Computed values

| Crystal | Symmetry | System | Functional | Result | measured |
|---|---|---|---|---|---|
| La12BiMg3Al5Se27 | P1 | - | DFT-r2SCAN | crystallographic density Dx 5.50 g cm⁻³; decomposition energy ΔEd (compound minus competing phases) 23 meV atom⁻¹; crystal binding energy relative to isolated atoms 4.80 eV/atom | - |
| Pd2ZnSi | P21 | (12-1) surface | DFT-r2SCAN | γ_surf 1.30 J/m2 | - |
| Al2Be2GeNiO8 | P2_1/m, monoclinic | - | r2SCAN+U | rigidity modulus 139 GPa; Young's modulus E 345 GPa | - |
| lithium oxide (Li2O) | Fm-3m, cubic | - | DD-r2SCANH | calculated electronic band gap 8.83 eV | band gap 8.0 eV |